{"formula": "intermetallic Ag4Al3", "sg": "I4mm, No. 107", "case": "Si at the Al position (site 1 of 3), 1/15 substitution", "xc": "LDA", "remark": "doubtful", "density of states within about 0.4 eV of the Fermi level [states/eV per atom]": 0.327}
{"formula": "Al7P2As3Sb2", "sg": "R3m", "case": "neutral As vacancy (site 3 of 3), 56-atom cell, from the pure elements", "xc": "r²SCAN", "formation energy [eV]": 4.5}
{"formula": "Na3BrI2", "sg": "I4/mmm", "xc": "PET-OMAD-S (machine-learned potential)", "volume [Å³ per atom]": 31}
{"formula": "intermetallic Mg2Ta2Ir3", "sg": "R-3m, No. 166", "case": "neutral Ir-site vacancy (11-fold site), 28 atoms/cell", "xc": "PBEsol", "density of states within about 0.4 eV of the Fermi level [states/eV per atom]": 0.458}
{"formula": "LaYRuCu", "sg": "F-43m", "xc": "PBEsol", "volume [Å³ per atom]": 21}
{"formula": "Rh6CoPt2", "sg": "C2/m", "case": "(100) surface, 5.4 Å film", "xc": "PBEsol", "magnetic moment [μB per atom]": 0.4}
{"formula": "FeB", "sg": "Pnma", "measured": "ordered moment = 1.1 μB (for Fe, 4 K, magnetisation)", "xc": "WC", "density of states within about 0.2 eV of the Fermi level [states/eV per atom]": 0.791, "spin polarisation near the Fermi level [%]": -76.73, "largest spin moment on one atom [μB]": 1.160}
{"formula": "SrAl2S2Se2", "sg": "Cccm", "xc": "WC", "hole mass (harmonic mean over directions) [m_e]": 0.710}
{"formula": "vanadium gallium carbide (V3GaC)", "sg": "Cmcm, No. 63", "xc": "PBEsol", "volume [Å³ per atom]": 12}
{"formula": "TaPtTe5", "sg": "Cmcm", "case": "sheet, 2 layers", "xc": "LDA", "density of states within about 0.2 eV of the Fermi level [states/eV per atom]": 0.265}
{"formula": "Zr6AlAs2", "case": "(10-10) film, about 13 Å thick (on the ordered crystal's own axes), with Sc for the outermost Zr", "xc": "HSE06", "work function [eV]": 3.1}
{"formula": "strontium gallium aluminum selenide (SrGaAlSe4)", "sg": "P4/nbm, No. 125", "case": "(100) face, d_slab = 15.3 Å", "xc": "HISS", "electron affinity [eV]": 3.6}
{"formula": "RbLiCd3O4", "sg": "Cm", "case": "neutral O vacancy (site 1 of 4), 27-atom cell", "xc": "HSE06", "calculated widest gap near the Fermi level [eV]": 2.026, "calculated gap between filled and empty levels [eV]": 2.026}
{"formula": "HgZn4Te5", "sg": "R3m", "case": "(11-20) surface, 6.5 Å film", "xc": "r²SCAN", "mean distance to the nearest neighbour [Å]": 2.622, "distance between the film's outermost nuclei [Å]": 5.148, "shortest distance between two atoms [Å]": 2.582}
{"formula": "intermetallic Pt4In", "case": "film with its surfaces parallel to the (100) planes, parent-cubic {310} orientation, thickness of about 9 Å, with replacement of the outermost platinum by nickel", "xc": "TM", "remark": "doubtful", "work function [eV]": 4.6}
{"formula": "Sn8Si7C", "sg": "Cm, No. 8", "case": "neutral interstitial H, 48-atom cell, chemical potentials of the pure elements", "xc": "PBEsol", "formation energy [eV]": 0.9}